Computed values

* Si₂CGe (112̄0) surface (space group R3m, no. 160), d_slab = 6.9 Å: SevenNet-l3i5 (machine-learned potential) surface energy 0.76 J/m2
* Hf₂CN (space group P4/mmm, no. 123): LDA (VWN) average DOS within approximately ±0.2 eV of the Fermi level 0.221 states/eV per atom, average electron speed at the Fermi level 8.880 10⁵ m/s
* NaCl-type NaH (110) surface, d_slab = 6.8 Å: r2SCAN slab thickness between the outermost nuclei 4.931 Å, shortest interatomic contact 2.278 Å
* TaAs₂ (space group C2/m, no. 12): PBE lattice constant a 9.445 Å, unit cell dimension b 3.421 Å, c 7.842 Å, crystal density 9.982 g/cm^3, average nearest-neighbour interatomic distance 2.625 Å, cell angle beta (conventional cell) 119.7 deg; vs experimental value: a = 9.343, b = 3.386, c = 7.762 Å (monoclinic C2/m, X-ray powder diffraction, on the paper's own axes), density 10.34 g/cm³ (NbAs2 type, X-ray density, X-ray diffraction)